Calculated properties

With SCAN, we obtain for monoclinic AuTeI [P2<sub>1</sub>/c] a volume per atom of 34.1 Å^3/atom. When it is measured, the volume is 32.36 Å³/atom (diffraction).
Calculations on alpha-BeBr<sub>2</sub> with HSE06 yield a volume per atom of 34.4 Å^3/atom. Experiment gives BeBr2 (Ibam) a volume of 26.77 Å³/atom (diffraction).
Calculations on cubic SiP<sub>2</sub> with r2SCAN+D4 yield a volume per atom of 15.4 Å^3/atom. As measured, it has a volume of 15.36 Å³/atom (diffraction).
Calculations on Cu3SbSe4 [I-42m] with OFR2 yield a volume per atom of 22.2 Å^3/atom. As measured, it has a volume of 22.59 Å³/atom (diffraction).
With rev-vdW-DF2, we obtain for α-ThC2 [C2/c] a volume per atom of 15.4 Å^3/atom. As measured, it has a volume of 14.69 Å³/atom (diffraction).
With PBE0, we obtain for Pd2MnSn [Fm-3m] a volume per atom of 16.6 Å^3/atom. Experiment gives it a volume of 16.25 Å³/atom (diffraction).
With LDA, we obtain for rhombohedral sodium ytterbium sulfide NaYbS<sub>2</sub> [R-3m] a volume per atom of 20.5 Å^3/atom. Experiment gives it a volume of 22.07 Å³/atom (diffraction).
Calculations on CuFeS2 [I-42d] with PBEsol yield a volume per atom of 16.9 Å^3/atom. In the lab, it shows a volume of 18.22 Å³/atom (diffraction).
With r2SCAN0, we obtain for orthorhombic Pd-Al compound Pd<sub>2</sub>Al [Pnma] a volume per atom of 14.1 Å^3/atom.
With HSEsol, we obtain for A15 V<sub>3</sub>Ge a volume per atom of 13.0 Å^3/atom. As measured, V3Ge (Pm-3n) has a volume of 13.61 Å³/atom (diffraction).
Calculations on dimorphite (As<sub>4</sub>S<sub>3</sub>) [Pnma] with LDA yield a volume per atom of 23.3 Å^3/atom. In the lab, it shows a volume of 26.28 Å³/atom (diffraction).
With r2SCAN, at 300 K with vibrations, we obtain for chalcopyrite ZnGeP<sub>2</sub> [I-42d] a volume per atom of 20.1 Å^3/atom. Measurements on it find a volume of 20.05 Å³/atom (diffraction).
With PBE+D3, we obtain for rhombohedral NaBO<sub>2</sub> [R-3c] a volume per atom of 10.8 Å^3/atom. In the lab, it shows a volume of 11.08 Å³/atom (diffraction).
Calculations on MnNi [P4/mmm] with r2SCAN+rVV10 yield a volume per atom of 12.3 Å^3/atom. As measured, MnNi (P4/mmm) has a volume of 11.89 Å³/atom (diffraction).
Calculations on cubic sodium silicide Na<sub>3</sub>Si<sub>17</sub> [Fd-3m] with optB86b-vdW yield a volume per atom of 20.1 Å^3/atom.
With r²SCAN, we obtain for orthorhombic Pd(IO<sub>3</sub>)<sub>2</sub> [Pbca] a volume per atom of 15.2 Å^3/atom. In experiments on it, the volume is 14.76 Å³/atom (293 K, diffraction).
Calculations on orthorhombic Mo<sub>2</sub>BC [Cmcm] with r2SCAN+D3 yield a volume per atom of 10.2 Å^3/atom.
Calculations on orthorhombic zirconium iodide ZrI<sub>3</sub> [Pmmn] with vdW-DF3-opt2 yield a volume per atom of 36.7 Å^3/atom. In experiments on ZrI3 (P63/mcm), the volume is 37.78 Å³/atom (diffraction).
Calculations on cubic Laves phase GdIr<sub>2</sub> with r²SCAN yield a volume per atom of 18.1 Å^3/atom. Experiment gives GdIr2 (Fd-3m) a volume of 17.93 Å³/atom (diffraction).
With rev-vdW-DF2, we obtain for orthorhombic PdS<sub>2</sub> [Pbca] a volume per atom of 19.2 Å^3/atom. Experiment gives it a volume of 18.99 Å³/atom (diffraction).
With BEEF-vdW, we obtain for delafossite CuInO<sub>2</sub> a volume per atom of 14.4 Å^3/atom. As measured, CuInO2 (R-3m) has a volume of 13.60 Å³/atom (diffraction).
With LAK, we obtain for mullite-type BiMn<sub>2</sub>O<sub>5</sub> a volume per atom of 12.1 Å^3/atom. Experimentally, it has a volume of 11.59 Å³/atom (diffraction).
With B3LYP, we obtain for orthorhombic cesium bismuth selenide CsBi<sub>3</sub>Se<sub>5</sub> [Pnma] a volume per atom of 35.8 Å^3/atom. As measured, it has a volume of 32.86 Å³/atom (293 K, diffraction).
With PBEsol, we obtain for PdSn2 [I41/acd] a volume per atom of 21.4 Å^3/atom. In the lab, it shows a volume of 21.37 Å³/atom (diffraction).